Computed values

Within PBEsol, Hf<sub>2</sub>SnO<sub>6</sub> [No. 164] (remark: without LO-TO splitting) is found to have a highest optical phonon frequency at Γ of 594 cm⁻¹.
Within MACE-MPA-0 (machine-learned potential), MnCoSn<sub>2</sub> [No. 10] (remark: without LO-TO splitting) is found to have a highest optical phonon frequency at Γ of 234 cm⁻¹.
CuInSnO<sub>4</sub> [No. 26] was studied in SevenNet-l3i5 (machine-learned potential) (remark: without LO-TO splitting), where its highest optical phonon frequency at Γ equals 604 cm⁻¹.
SnSiO4 [I41md] was studied in rigid-ion Morse (force field) (remark: without LO-TO splitting), where its highest optical phonon frequency at Γ equals 994 cm⁻¹.
rock-salt InTe (pressurized to 2 GPa) was studied in PBE+D3(BJ) (remark: without LO-TO splitting), where its highest optical phonon frequency at Γ equals 102 cm⁻¹.
Within PBE, KCl (remark: without LO-TO splitting) is found to have a highest optical phonon frequency at Γ of 125 cm⁻¹. In experiments on it, the highest zone-centre phonon is 145.4 cm⁻¹.
ZrGeO<sub>4</sub> [No. 115] was studied in MACE-MPA-0 (machine-learned potential) (remark: without LO-TO splitting), where its highest optical phonon frequency at Γ equals 670 cm⁻¹. In the lab, ZrGeO4 (I41/a) shows a highest zone-centre phonon of 802 cm⁻¹ (powder, Raman spectroscopy).
Within LDA, CuI [P4/nmm] (+2% uniaxial strain along [110]) (remark: without LO-TO splitting) is found to have a highest optical phonon frequency at Γ of 181 cm⁻¹. In the lab, unstrained CuI (F-43m) shows a highest zone-centre phonon of 126 cm⁻¹ (300 K, inelastic neutron scattering).
ZrO<sub>2</sub> [No. 137] (uniaxial strain ∥ [001]: -1.5%) was studied in rigid-ion Morse (force field) (remark: doubtful: this method may have relaxed the cell to another structure than the given one; without LO-TO splitting), where its highest optical phonon frequency at Γ equals 757 cm⁻¹. Experiment gives unstrained ZrO2 (tetragonal, P42/nmc) a highest zone-centre phonon of 648 cm⁻¹ (powder, Raman spectroscopy).
Within PBEsol, Ba2TiSnO6 [Fm-3m] (remark: without LO-TO splitting) is found to have a highest optical phonon frequency at Γ of 739 cm⁻¹.
YScInN<sub>3</sub> [No. 156] was studied in PBE (remark: without LO-TO splitting), where its highest optical phonon frequency at Γ equals 573 cm⁻¹.
PtNiGeSi [No. 6] was studied in PET-OMat-S (machine-learned potential) (remark: without LO-TO splitting), where its highest optical phonon frequency at Γ equals 375 cm⁻¹.
wurtzite InAs was studied in PBEsol (remark: without LO-TO splitting), where its highest optical phonon frequency at Γ equals 211 cm⁻¹. In the lab, InAs (P63mc) shows a highest zone-centre phonon of 217.2 cm⁻¹ (nanostructure, 78 K, Raman scattering).
BiScO3 [P3m1] was studied in SevenNet-0 (machine-learned potential) (remark: without LO-TO splitting), where its highest optical phonon frequency at Γ equals 562 cm⁻¹.
Within r2SCAN, Ta2MoLi [Fm-3m] (remark: without LO-TO splitting) is found to have a highest optical phonon frequency at Γ of 457 cm⁻¹.
Li<sub>2</sub>AgPb [No. 216] was studied in PET-OMat-S (machine-learned potential) (remark: without LO-TO splitting), where its highest optical phonon frequency at Γ equals 293 cm⁻¹.
Within rVV10, Co<sub>2</sub>CCl<sub>2</sub> [No. 164] (remark: without LO-TO splitting) is found to have a highest optical phonon frequency at Γ of 466 cm⁻¹.
Within PBEsol, HfMoN [No. 156] (remark: without LO-TO splitting) is found to have a highest optical phonon frequency at Γ of 576 cm⁻¹.
SrHF [No. 216] (lattice fixed to that of BaHF) was studied in PET-OMat-S (machine-learned potential) (remark: without LO-TO splitting), where its highest optical phonon frequency at Γ equals 582 cm⁻¹.
Within PET-MAD-S 1.6 (machine-learned potential), rock-salt LiCl [Fm-3m] (+2% uniaxial strain along [111]) (remark: without LO-TO splitting) is found to have a highest optical phonon frequency at Γ of 185 cm⁻¹. As measured, LiCl (Fm-3m) has a highest zone-centre phonon of 201 cm⁻¹ (film, far-infrared transmission).
V<sub>2</sub>MnCoAs<sub>2</sub> [No. 160] (-4.5% biaxial strain in (11-20), no Poisson relaxation) was studied in PET-OMat-S (machine-learned potential) (remark: without LO-TO splitting), where its highest optical phonon frequency at Γ equals 379 cm⁻¹.
Within PBE, ScGaN<sub>2</sub> [No. 166] (lattice fixed to that of ScInN<sub>2</sub>) (remark: without LO-TO splitting) is found to have a highest optical phonon frequency at Γ of 510 cm⁻¹.
NiTi austenite was studied in MEAM (force field) (remark: without LO-TO splitting), where its highest optical phonon frequency at Γ equals 234 cm⁻¹.
Within PET-OMAD-S (machine-learned potential), B2 RuAl [Pm-3m] (+2% uniaxial strain along [111], other dimensions held) (remark: without LO-TO splitting) is found to have a highest optical phonon frequency at Γ of 313 cm⁻¹.
CaSO<sub>4</sub> [No. 216] (uniaxial strain ∥ [111]: -2%) was studied in r2SCAN (remark: without LO-TO splitting), where its highest optical phonon frequency at Γ equals 1129 cm⁻¹. Experiment gives unstrained CaSO4 (Cmcm) a highest zone-centre phonon of 1160 cm⁻¹ (Raman).
A freestanding sheet of MoW<sub>2</sub>Te<sub>6</sub> was studied in PBEsol (remark: without LO-TO splitting), where its highest optical phonon frequency at Γ equals 284 cm⁻¹.
Within PBEsol, NaNbS<sub>3</sub> [No. 161] (remark: without LO-TO splitting) is found to have a highest optical phonon frequency at Γ of 459 cm⁻¹.
ThBi<sub>2</sub> [No. 129] (pressurized to 1 GPa) was studied in PBEsol (remark: without LO-TO splitting), where its highest optical phonon frequency at Γ equals 122 cm⁻¹.
Within PBEsol, B20 RuSi (under biaxial strain of +2% in the (001) plane) (remark: without LO-TO splitting) is found to have a highest optical phonon frequency at Γ of 442 cm⁻¹.
Within SevenNet-0+D3(BJ) (machine-learned potential), BaSi<sub>2</sub>O<sub>5</sub> [No. 12] (remark: without LO-TO splitting) is found to have a highest optical phonon frequency at Γ of 1006 cm⁻¹.
Within PET-MAD-S 1.6+D3(BJ) (machine-learned potential), Sc<sub>5</sub>GaN<sub>6</sub> [No. 12] (remark: without LO-TO splitting) is found to have a highest optical phonon frequency at Γ of 692 cm⁻¹.
Within r2SCAN, C [Fd-3m] (remark: without LO-TO splitting) is found to have a highest optical phonon frequency at Γ of 1323 cm⁻¹. Experiment gives it a highest zone-centre phonon of 1332 cm⁻¹ (diamond, single crystal, Raman).